First-principles data

When a two-dimensional (2D) nanosheet of silicon phosphide (SiP) is calculated with HSE06, the ionization energy is 6.3 eV.
When a sheet of FeC2N2Te2 in C2/m (2 layers) is calculated with HSE06 (remark: doubtful), the ionization energy is 5.0 eV.
When a Ge2STe(0 1 0) slab in Cm (4.0 Å thick) is calculated with PBE, the ionization energy is 5.0 eV.
We ran HSE06 on a two-dimensional (2D) nanosheet of Bi3SbTe3Se3 and found that its ionization energy is 5.6 eV.
When a (110) film of InSb (about 12 Å thick) is calculated with r²SCAN, the ionization energy is 4.8 eV.
When a thin (100)-oriented layer of sodium hydrosulfide (NaHS) (approximately 11 Å thick, indexed in the unit cell of the ordered structure) is calculated with LDA, the ionization energy is 5.2 eV.
When a (1 0 0) slab of lithium metagermanate (Li2GeO3) in Cmc2_1 (4.8 Å thick) is calculated with PBE, the ionization energy is 6.0 eV.
We ran r2SCAN+D3(BJ) on a two-dimensional (2D) nanosheet of antimony trisulfide (Sb2S3) in Pnma (1 monolayer) and found that its ionization energy is 5.5 eV.
In the lab, Sb2Se3 (orthorhombic, Pbnm setting, Pnma) shows an ionisation energy of 5.13 eV ((100) face, XPS valence band edge and secondary electron cut-off). We ran r2SCAN+D3(BJ) on a sheet of rhombohedral Sb2Se3 in R-3m (1 layer) and found that its ionization energy is 5.6 eV.
When an AlInMgO4(11-20) slab in R3m (4.9 Å thick) is calculated with PBEsol, the ionization energy is 5.6 eV.
When a Zn2MgO3(11-20) slab in P3m1 (6.5 Å thick) is calculated with PBE+D3(BJ), the ionization energy is 5.7 eV.
We ran r²SCAN on a two-dimensional (2D) nanosheet of boron nitride (BN) in P-6m2 (1 monolayer) and found that its ionization energy is 6.1 eV.
We ran PBE+D3 on a two-dimensional (2D) nanosheet of Ga3In3S2Se4 (remark: doubtful) and found that its ionization energy is 6.1 eV.
When a Ge5Si(1 0 0) slab in Imm2 (d_slab = 6.0 Å, hydrogen termination) is calculated with LDA, the ionization energy is 4.3 eV.
When a two-dimensional (2D) nanosheet of BiSbSTe2 in R3m (2-layer stack) is calculated with PBEsol+D3 (remark: doubtful), the ionization energy is 5.9 eV.
We ran PBE on the (010) surface of GeSi2N4 in P21/m (5.9 Å film) and found that its ionization energy is 6.2 eV.
We ran PBE+D3 on a GaIn2AsSb2(0 1 0) slab in Imm2 (20.2 Å thick) (remark: doubtful: the k-points may have missed a band edge, or a crossing of bands) and found that its ionization energy is 4.5 eV.
We ran HSE06@PBE on a polar orthorhombic hafnium oxide(1 0 0) slab in Pca2_1 (5.3 Å thick) and found that its ionization energy is 8.5 eV.
We ran PBE+D3 on a MgPbO2(1 0 0) slab in P4/nmm (9.6 Å thick) and found that its ionization energy is 4.8 eV.
When a monoclinic sodium hydroxide(0 1 0) slab in P2_1/m (5.1 Å thick) is calculated with HSE06@PBE, the ionization energy is 5.6 eV.
When a two-dimensional (2D) nanosheet of 2H-WSSe in P6_3mc (3-layer stack) is calculated with rev-vdW-DF2 (remark: doubtful), the ionization energy is 3.8 eV.
When a two-dimensional (2D) nanosheet of MoTe4Br in P-1 (2-layer stack) is calculated with r²SCAN, the ionization energy is 5.1 eV.
Experiment gives SiO2 (amorphous) an ionisation energy of 9.4 eV. When an alpha-cristobalite silica(1 0 0) slab (7.6 Å thick) is calculated with PBE+D3(BJ), the ionization energy is 7.6 eV.
We ran LDA on a two-dimensional (2D) nanosheet of ZrSSe in P3m1 (3-layer stack) (remark: doubtful) and found that its ionization energy is 6.0 eV.